According to r2SCAN meta-GGA, Fe2SrO4 (Cc) has a V/N of 14.7 Å³ per atom. Experiment gives Fe2SrO4 (P21/c) a volume of 14.32 Å³/atom (diffraction).
At the DFT (PBE) level, VNbF6 (P-31c) shows a V/N of 14.0 Å³ per atom.
According to r2SCAN+rVV10, KBe2BO3Cl2 (R32) has a V/N of 16.2 Å³ per atom.
At the r2SCAN+rVV10 level, NbNiN2 (C2/m) shows a V/N of 12.1 Å³ per atom.
At the r2SCANh level, HgSi2O5 (C2) shows a V/N of 15.9 Å³ per atom.
At the r2SCAN+rVV10 level, manganese titanate-II shows a V/N of 10.6 Å³ per atom. As measured, MnTiO3 (R-3) has a volume of 10.89 Å³/atom (diffraction).
According to r2SCAN+rVV10, NaAgS (C2/m) has a V/N of 20.6 Å³ per atom.
According to HSE06 hybrid DFT, 2H-barium manganite (P63/mmc) has a V/N of 13.7 Å³ per atom. Experiment gives it a volume of 13.54 Å³/atom (diffraction).
At the r2SCAN+rVV10 level, Ru2NaP2 (I4/mmm) shows a V/N of 15.3 Å³ per atom.
According to HSE06 hybrid DFT, Rb2CuFeCl6 (I4/mmm) has a V/N of 25.3 Å³ per atom.
At the r2SCAN+U level, lithium iron silicate (P-42m) shows a V/N of 10.4 Å³ per atom. When Li2FeSiO4 (Pmn21) is measured, the volume is 10.44 Å³/atom (diffraction).
According to r2SCAN meta-GGA, LuPS (P21/m) has a V/N of 18.7 Å³ per atom.
At the r2SCAN meta-GGA level, PdBaTe (P213) shows a V/N of 30.9 Å³ per atom.
At the DFT (PBE) level, TiSiO4 (P6422) shows a V/N of 17.1 Å³ per atom.
At the r2SCAN meta-GGA level, LaAgCs2Cl6 (Fm-3m) shows a V/N of 33.1 Å³ per atom.
According to r2SCAN+U, Mn4KPCl6 (F-43m) has a V/N of 30.1 Å³ per atom.
According to r2SCAN meta-GGA, cubic Mo4GaS8 has a V/N of 18.1 Å³ per atom. Measurements on it find a volume of 17.77 Å³/atom (diffraction).
According to HSE06 hybrid DFT, Zn2CuCa2P3 (P63/mmc) has a V/N of 19.0 Å³ per atom. As measured, Zn2CuCa2P3 (P63/mmc) has a volume of 19.04 Å³/atom (diffraction).
According to r2SCAN meta-GGA, InLiGeO4 (Imma) has a V/N of 11.4 Å³ per atom.
At the r2SCAN+rVV10 level, BiB3O6 (C2) shows a V/N of 10.8 Å³ per atom. When it is measured, the volume is 11.13 Å³/atom (diffraction).
At the r2SCAN+rVV10 level, RbScSe2 (R-3m) shows a V/N of 27.2 Å³ per atom.
According to DFT (PBE), vanadium dioxide (P42/nmc) has a V/N of 14.3 Å³ per atom. When VO2 (P21/c) is measured, the volume is 9.84 Å³/atom (diffraction).
According to DFT (PBE), Co2SiP4S (C2/m) has a V/N of 14.6 Å³ per atom.
At the r2SCAN+U level, VCrCoO7 (P-1) shows a V/N of 13.6 Å³ per atom.
According to r2SCAN meta-GGA, IrRh2CaB2 (Cmmm) has a V/N of 13.1 Å³ per atom.
At the r2SCAN meta-GGA level, K2PtBiAs (Amm2) shows a V/N of 31.6 Å³ per atom.
According to r2SCAN meta-GGA, Hg7Pm (Fm-3m) has a V/N of 25.6 Å³ per atom.
At the r2SCAN meta-GGA level, SrTlCs2Br5 (Pm) shows a V/N of 44.1 Å³ per atom.
At the r2SCAN+rVV10 level, Ag2TeS3 (P-1) shows a V/N of 20.6 Å³ per atom. In the lab, Ag2TeS3 (Cc) shows a volume of 22.90 Å³/atom (diffraction).
According to HSE06 hybrid DFT, MoTaMn2O6 (R3) has a V/N of 11.5 Å³ per atom.
According to DFT (PBE), PbO2 (P-62m) has a V/N of 12.4 Å³ per atom. When PbO2 (P42/mnm) is measured, the volume is 13.88 Å³/atom (diffraction).
At the r2SCAN+D4 level, BiY2S3Cl3 (Pmmn) shows a V/N of 27.3 Å³ per atom.